DFT results

Within r2SCAN+D3(BJ), C2I4 [P2_1/c, no. 14] (external pressure of 2 GPa) is found to have a cell volume per atom of 29 A^3/atom.
Ba2ZnBi2 [Ibam, no. 72] (uniaxial strain ε = +1.2% along [010]) was studied in MACE-MPA-0 (machine-learned potential), where its cell volume per atom equals 39 A^3/atom. In experiments on unstrained Ba2ZnBi2 (Ibam), the volume is 36.96 Å³/atom (200 K, diffraction).
Within DFT-LDA, HfV3Cd2C2 [P3m1] (remark: doubtful: the average over energy may be far from the value at the Fermi level itself, and can even change the other way) is found to have a DOS near EF (about ±0.2 eV) of 0.672 states/eV per atom.
W2CoPt4Cu [P4/mmm, no. 123] was studied in DFT (PBEsol), where its DOS near EF (about ±0.2 eV) equals 1.201 states/eV per atom, its near-EF spin polarization equals 2.72 % and its largest local magnetic moment (spin contribution) equals 1.219 Bohr magnetons.
Within DFT (PBEsol), InAl7As7P [Cm] is found to have a cell volume per atom of 23 A^3/atom.
ErIrSi3 [I4mm] was studied in DFT (PBEsol), where its DOS near EF (about ±0.2 eV) equals 1.609 states/eV per atom, its near-EF spin polarization equals -84.66 % and its largest local magnetic moment (spin contribution) equals 2.471 Bohr magnetons.
In2Sb5 [R-3m] was studied in PET-OMAD-S (machine-learned potential), where its cell volume per atom equals 26 A^3/atom.
Within PET-OMAD-S (machine-learned potential), Nb4Au [Fmmm, no. 69] is found to have a cell volume per atom of 17 A^3/atom.